Calculated properties

crystal  space group  system  observed  functional  result
ordered AgTa0.5Nb0.5O3  Fm-3m  -  -  SevenNet-l3i5 (machine-learned potential)  shear modulus (Hill average) 78.09 GPa; Young's modulus (Hill average) 207.4 GPa; elastic constant C11 385.5 GPa; elastic constant C12 108.7 GPa; elastic constant C44 52.19 GPa
Ba2O9SrZr3  P4/mmm  -  -  SevenNet-l3i5 (machine-learned potential)  shear modulus (Hill average) 86.48 GPa; Young's modulus (Hill average) 217.6 GPa; elastic constant C11 297.0 GPa; elastic constant C12 77.55 GPa; elastic constant C13 76.11 GPa; elastic constant C33 296.9 GPa
ordered HgSe0.5Te0.5  P3m1  fixed Cd2SeTe cell  -  Stillinger-Weber (force field)  shear modulus (Hill average) 16.01 GPa; Young's modulus (Hill average) 43.12 GPa; elastic constant C11 68.96 GPa; elastic constant C12 37.25 GPa; elastic constant C13 33.81 GPa; elastic constant C33 73.39 GPa
Ta  Im-3m  -  shear modulus 70 GPa, Young's modulus 190 GPa, C11 266.8 GPa (bcc, single crystal, 300 K), C12 154.5 GPa (bcc, 298 K), C44 81.8 GPa (single crystal, 298 K, adiabatic), Poisson's ratio 0.342 (fiber)  EAM (force field)  shear modulus (Hill average) 68.18 GPa; Young's modulus (Hill average) 182.9 GPa; elastic constant C11 261.0 GPa; elastic constant C12 158.1 GPa; elastic constant C44 82.33 GPa; Poisson's ratio (Hill average) 0.342
ordered LaGa0.5Al0.5O3  P4/mmm  -  -  MACE-MPA-0 (machine-learned potential)  shear modulus (Hill average) 108.5 GPa; Young's modulus (Hill average) 274.8 GPa; elastic constant C11 323.2 GPa; elastic constant C12 132.8 GPa; elastic constant C13 133.2 GPa; elastic constant C33 321.1 GPa
ordered Si0.5Sn0.5  F-43m  -  -  GFN1-xTB (tight binding)  shear modulus (Hill average) 24.07 GPa; Young's modulus (Hill average) 64.14 GPa; elastic constant C11 85.49 GPa; elastic constant C12 52.86 GPa; elastic constant C44 31.24 GPa; Poisson's ratio (Hill average) 0.332
ordered PdGe0.5Si0.5  P21  -  -  PET-OMat-S (machine-learned potential)  shear modulus (Hill average) 22.61 GPa; Young's modulus (Hill average) 63.51 GPa
germanium  -  -  shear modulus 54.5 GPa (isotropic aggregate from single-crystal elastic constants), Young's modulus 133 GPa (single crystal, 298 K, whisker, along its axis), C11 128.4 GPa (diamond, 298 K), C12 48.8 GPa (diamond structure, elastic wave velocity), C44 68 GPa (cubic), Poisson's ratio 0.207 (isotropic average of measured elastic constants)  GFN1-xTB (tight binding)  shear modulus (Hill average) 33.34 GPa; Young's modulus (Hill average) 86.22 GPa; elastic constant C11 104.5 GPa; elastic constant C12 51.88 GPa; elastic constant C44 39.04 GPa; Poisson's ratio (Hill average) 0.293